First-principles data

Bi2 F5 K1 O1 (Cccm, #66) by PBE → energy of formation -2.30 eV/atom
Ca1 Li1 P1 (F-43m, #216) by r2SCAN → density 2.27 g/cm³, cohesive energy 3.29 eV/atom
Ca8GeC (Fm-3m) by PBE → largest atomic moment 0.21 μB, magnetisation 0.09 T, size of the spin polarisation at Fermi level 49 %, lead of parallel spins over the best other order 12 meV per magnetic atom
BaNiGe (Pnma) by r2SCAN → shear modulus 22 GPa, Young's modulus 57 GPa
La2 Se3 Sn1 Th1 (Cc, #9) by HSE06 → computed band gap 0.37 eV
Ba2 Cd2 I1 (P-6m2, #187) by r2SCAN → density 5.17 g/cm³, energy above competing phases -25 meV/atom, cohesive energy 2.40 eV/atom
Ac3 Te6 Y1 (P21/m, #11) by r2SCAN+rVV10 → energy of formation -1.86 eV/atom
Au2 Cs3 I1 (Cmmm, #65) by r2SCAN → volume 42.8 Å³/atom
B3 C1 Li1 O3 (C2, #5) by r2SCAN → electronic permittivity by r2SCAN 3.74
Co4 P1 Ti1 (R3m, #160) by PBE → volume 11.5 Å³/atom
Bi7 Gd7 Pt6 (R3, #146) by r2SCAN → net moment 0.35 μB/atom
Ni2In-type BaF2 by r2SCAN → density 5.77 g/cm³, energy above competing phases 95 meV/atom, cohesive energy 5.35 eV/atom; vs experiment: BaF2 (Fm-3m): density 4.89 g/cm³ (undoped), cohesive energy 367.4 kcal/mol
K2VIO7 (P-1) by r2SCAN+U → energy of formation -1.57 eV/atom
Ca1 Na2 Sb2 (P42/mnm, #136) by PBE → net moment 0.00 μB/atom
Li1 Se2 Y1 (R-3m, #166) by r2SCAN → energy to give off solid Se 3.15 eV per atom, mass that the first step gives off as Se 6.2 %
Na4Mn2O5 (Fddd) by r2SCAN → energy of formation -1.91 eV/atom
Cl6 N1 Y3 (P-1, #2) by r2SCAN+rVV10 → density 3.44 g/cm³, energy above competing phases 27 meV/atom, cohesive energy 5.14 eV/atom
Cs3 F7 Mg2 (I4/mmm, #139) by r2SCAN → volume 16.9 Å³/atom
Cl1 Pd2 Se3 (P-1, #2) by HSE06 → computed band gap 1.34 eV
F6 Rb1 Ta1 (P63mc, #186) by PBE → density 2.35 g/cm³, energy above competing phases 38 meV/atom, cohesive energy 5.23 eV/atom
Cr1 F6 Mo1 (P21/c, #14) by r2SCAN → weak magnetisation μ0M 48.8 mT
rock-salt FeN by r2SCAN → density 6.16 g/cm³, cohesive energy 4.65 eV/atom, states at Fermi level 0.11 per eV per atom
Cu1 S2 Sc1 (R3m, #160) by r2SCAN → computed least direct gap 1.70 eV; vs experiment: Cu1 S2 Sc1 (P3m1): smallest direct gap 2.3 eV (optical absorption)
ordered Ta0.5Nb0.5HSe2 (P-6m2, #187) by r2SCAN+rVV10 → net moment 0.00 μB/atom
Li2 S2 (I4/mcm, #140) by HSE06 → energy of formation -0.96 eV/atom
Mg1 N3 Sr1 V1 (C2/c, #15) by r2SCAN → net moment 0.00 μB/atom
Cu1 Lu1 P2 Se6 (P21, #4) by r2SCAN+rVV10 → net moment 0.00 μB/atom
La1 N2 Pa1 Te1 (I4mm, #107) by PBE → computed band gap 1.19 eV
CdRe2O8 (P-3m1) by r2SCANh → computed least direct gap 5.71 eV, computed band gap with spin-orbit coupling 5.62 eV, density 5.08 g/cm³, energy above competing phases -152 meV/atom; vs experiment: CdRe2O8 (phase not stated): density 5.99 g/cm³
Cd1 K1 P7 (R3, #146) by r2SCAN → energy of formation -0.21 eV/atom
Fe3 Li8 N6 (Cc, #9) by r2SCAN → largest atomic moment 2.89 μB, magnetisation 0.07 T, size of the spin polarisation at Fermi level 49 %, lead of parallel spins over the best other order -516.1 meV per magnetic atom
PdF4 (R3) by HSE06 → computed least direct gap 2.97 eV